With r²SCAN+SOC, we obtain for Au2LaRbBr6 [#146] (remark: doubtful: it includes the strain energy of another functional's geometry) a formation energy of -1.30 eV atom⁻¹.

Calculations on SnSi5 [C2/m] with HSE06 hybrid DFT yield a bulk elastic modulus of 85 GPa.

With DFT (PBEsol), we obtain for Al5PtCo [#8] a Debye temperature from elastic constants of 399.7 K.

Calculations on Sc4CS2 [#65] (with the lattice vectors of Y4CS2) with r2SCAN meta-GGA yield an electron-phonon coupling constant λ of 0.613 and an electron mean free path at 300 K of 2.218 nm.

Calculations on tetragonal scheelite BiVO4 [I41/a] (-3% biaxial strain in the (110) plane) with DFT (PBEsol) (remark: without LO-TO splitting) yield a highest optical phonon frequency at Γ of 824 cm-1. As measured, unstrained BiVO4 (monoclinic scheelite (clinobisvanite), C2/c) has a highest zone-centre phonon of 826 cm⁻¹ (powder, Raman spectroscopy).

With HSE06 hybrid DFT, we obtain for InAg [#12] a calculated band gap of 0.00 eV.

With r2SCAN meta-GGA, we obtain for LiRhF6 [R-3] a net magnetic moment μ of 0.25 Bohr magnetons per atom.

Calculations on Ga2MgSi2 [#139] with DFT (PBEsol) yield an electronic density of states near the Fermi level (within about 0.2 eV) of 0.342 states/eV per atom.